Computed values

We ran r2SCAN meta-GGA on LaCuSi (P6_3/mmc) and found that its formation energy is -0.67 eV/atom.
When Ni6Co3S8 (R-3m) is calculated with GGA-PBE, the formation energy is -0.42 eV/atom.
We ran r2SCAN+rVV10 on HgBeO2 (P4_2/mmc) and found that its formation energy is -1.50 eV/atom.
We ran HSE06+D3 on LiSrBi (Pnma) and found that its formation energy is -1.05 eV/atom.
When half-Heusler MgPdSb is calculated with r2SCAN+rVV10, the formation energy is -0.65 eV/atom.
When LaIrSn (Pnma) is calculated with r2SCAN meta-GGA, the formation energy is -0.87 eV/atom.
When LuInO3 (R-3) is calculated with r2SCAN meta-GGA, the formation energy is -2.80 eV/atom.
We ran r2SCAN meta-GGA on RhBO3 (R-3c) and found that its formation energy is -1.76 eV/atom.
When 2H-PbI2 (P-3m1) is calculated with rev-vdW-DF2, the formation energy is -0.63 eV/atom. Experiment gives PbI2 (P-3m1) a formation enthalpy of -175 kJ/mol, or -0.606 eV per atom.
We ran HSE06 hybrid DFT on Ba3Mg6Bi5Sb (P31m) and found that its formation energy is -0.80 eV/atom.
We ran GGA-PBE on MoAlB MAB phase (Cmcm) and found that its formation energy is -0.45 eV/atom. Measurements on it find a formation enthalpy of -132 kJ/mol, or -0.456 eV/atom (layered orthorhombic MoAlB, ceramic, 298 K, thermal analysis and calorimetry with literature data for MoB and Al).
When CeRu2C2 (Fddd) is calculated with r2SCAN meta-GGA, the formation energy is -0.19 eV/atom.